First-principles data

Within r²SCAN+rVV10, PbZr3O2 (P6_3/mmc) is found to have a volume of 18.5 Å3/atom.
Within r²SCAN+U, Cu2Ni2O5 (C2/c) is found to have a net magnetic moment μ of 0.00 Bohr magnetons per atom.
Within r²SCAN+U+rVV10, Mg4Co8Si16O39(OCN)F9 (P1) is found to have a ΔHf of -2.73 eV/atom.
Y2Mg3P4 (P3m1) was studied in r²SCAN+rVV10, where its ΔHf equals -1.26 eV/atom.
Within r2SCAN, Mo9Si (P6_3/mmc) is found to have a ΔHf of 0.20 eV/atom.
Ta2MnC (P63/mmc) was studied in r2SCAN, where its volume equals 14.5 Å3/atom.
Within r²SCAN+rVV10, AlNbMoO7 (P-1) is found to have a ΔHf of -2.70 eV/atom.
Within r2SCAN, Zr3Si (P42/n) is found to have a net magnetic moment μ of 0.00 Bohr magnetons per atom.
infinite-layer CaCuO2 (transition: Néel) was studied in HSE06 fit to orders, Monte Carlo, where its T_N from exchange constants fitted to HSE06 energies of spin configurations equals 310 K.
Within r2SCAN, YInTiO5 (C2/m) is found to have a ΔHf of -3.07 eV/atom.
Within r2SCAN, Au2ScRuO6 (Pc) is found to have a density of 8.02 g/cm³, an energy relative to competing phases of 37 meV atom⁻¹, a cohesion energy of 4.78 eV/atom and a density of states at the Fermi level of 0.12 per eV per atom.
CoSb2O4 (P42/mbc) was studied in HSE06, where its net magnetic moment μ equals 0.43 Bohr magnetons per atom.
NiPd3Au7 (Cm) (u: 7.2, double counting: fixed, bands: r2scan, kelvin: 600) was studied in r²SCAN+DMFT at 600 K with U = 7.2 eV and a fixed double counting, paramagnetic, where its computed paramagnetic-phase band gap from dynamical mean-field theory equals 0.0 eV, its maximum persistent local magnetic moment along one axis in the paramagnetic state (DMFT) equals 0.60 Bohr magnetons and its max. local √⟨m_z²⟩ (DMFT) equals 1.00 Bohr magnetons.
Within r2SCAN, Hf2NbO6 (P6_3/mmc) is found to have a ΔHf of -3.22 eV/atom.
Ti2AuZnSb3 (Aem2) was studied in r²SCAN+rVV10, where its volume equals 20.0 Å3/atom.
Experimentally, Mn2FeGa (tetragonal Heusler (D0_22-type), I4/mmm) has a saturation moment per atom of 0.1775 μB (5 K, magnetometry). Mn2FeGa (Imm2) was studied in r2SCAN, where its net magnetic moment μ equals 0.00 Bohr magnetons per atom.
Within BEEF-vdW against the same mixture relaxed again, ScCr3As3 (R3m) (compare: mixture) is found to have a BEEF-vdW energy relative to the mixture of competing phases of 164 meV atom⁻¹.
Within r2SCAN, SrLaAlO4 (I4mm) is found to have a ΔHf of -3.44 eV/atom.
Ta2SnAs3 (Cm) was studied in r²SCAN+rVV10, where its volume equals 19.1 Å3/atom.
Ag2RhSiSe5 (P-1) was studied in HSE06+D3, where its volume equals 21.1 Å3/atom.
Within r2SCAN, LaRh2Pt5Al4 (I4/mmm) is found to have a volume of 15.5 Å3/atom.
LiBC7 (Pnma) was studied in BEEF-vdW, where its ΔHf equals -0.07 eV/atom.
Ge3MoO6 (P-1) was studied in r²SCAN+U+rVV10, where its density equals 4.59 g/cm³ and its energy relative to competing phases equals 111 meV atom⁻¹.
CsMn2TlSb2 (P4mm) was studied in r²SCAN+rVV10, where its density equals 6.23 g/cm³, its energy relative to competing phases equals -16 meV atom⁻¹ and its cohesion energy equals 2.97 eV/atom.